Computed values

tetragonal silicon disulfide, (001) plane strained biaxially by -0.8% by PET-OMat-S (machine-learned potential) (remark: without LO-TO splitting) -> highest zone-center phonon 528 cm-1 [experiment: unstrained SiS2 (bulk chain structure of edge-sharing tetrahedra, Ibam): highest zone-centre phonon 630 cm⁻¹ (Raman)]
NbIrSi₂ (space group Pmc2₁) by PBEsol (remark: without LO-TO splitting) -> highest zone-center phonon 492 cm-1
Co₄Ti₃Mn (space group Im-3m) by PET-OMat-S (machine-learned potential) (remark: without LO-TO splitting) -> highest zone-center phonon 294 cm-1
CsIO₃ (cesium iodate) (space group R3m) by r2SCAN (remark: without LO-TO splitting) -> highest zone-center phonon 772 cm-1
Ta₄MoC₄ (space group I4/m) by HSE06 (remark: without LO-TO splitting) -> highest zone-center phonon 753 cm-1
2H-tantalum disulfide, uniaxial strain ∥ [1-100]: -1.5% by r2SCAN+D3(BJ) (remark: without LO-TO splitting) -> highest zone-center phonon 408 cm-1 [experiment: unstrained TaS2 (2H, P63/mmc): highest zone-centre phonon 400 cm⁻¹ (Raman spectroscopy)]
MgLaPd₂Al (space group I-4m2) by r2SCAN (remark: without LO-TO splitting) -> highest zone-center phonon 303 cm-1
SnMoS₄ (space group Pm) by HSE06+D3(BJ) (remark: without LO-TO splitting) -> highest zone-center phonon 405 cm-1